First-principles data

## Hf2ZrTiO8 (#6), uniaxially strained by +0.8% along [010]
PET-MAD-S 1.6 (machine-learned potential) results
mean atomic volume: 11 Å³ per atom

## HoCoCd2Ga3 (#115), (001)-plane biaxial strain: -1.5%
PBE results
mean atomic volume: 19 Å³ per atom

## NbAs (niobium arsenide) (#109), (001)-plane biaxial strain: +2%
PBE results
lowest zone-center optical phonon frequency (negative if imaginary): 135.5 cm^-1

## AgCu5AlSn (#160)
PET-OMat-S (machine-learned potential) results
E_form: 0.0 eV atom⁻¹

## scheelite-type SrMoO4 (I41/a), +2% uniaxial strain along [001]
PBE results
mean atomic volume: 15 Å³ per atom
measured: unstrained SrMoO4 (I41/a): volume 14.64 Å³/atom (298 K, diffraction)

## GeSe (germanium selenide), free-standing 2D crystal, isotropic in-plane strain of +2%
PET-OMAD-S (machine-learned potential) results
lowest zone-center optical phonon frequency (negative if imaginary): 73.94 cm^-1

## CaGeF4 (#129)
LDA results
calculated bandgap: 4.1 eV

## YH2F (#123)
PET-MAD-S 1.6 (machine-learned potential) results
mean atomic volume: 20 Å³ per atom

## CuAlTe2 (R-3m)
SevenNet-l3i5 (machine-learned potential) results
lowest zone-center optical phonon frequency (negative if imaginary): 41.75 cm^-1

## SrPbZrTiO6 (#25)
PBEsol results
mean atomic volume: 13 Å³ per atom

## InGaP2 (#156)
PBE results
mean atomic volume: 24 Å³ per atom

## Cd2Zn3SeTe4 (#44)
Stillinger-Weber (force field) results
compression modulus: 51 GPa

## NaLiGe2Ta2O10 (#5), at 4 gigapascals
PBEsol results
mean atomic volume: 12 Å³ per atom

## Al2NP (#156)
PBE results
E_form: -0.7 eV atom⁻¹

## Ga4Sb3Bi (#215), +2.4% biaxial strain parallel to (001), zero out-of-plane strain
PBE results
calculated bandgap: 0.0 eV

## Ga2Al3P5 (#44)
MACE-MPA-0 (machine-learned potential) results
E_form: -0.5 eV atom⁻¹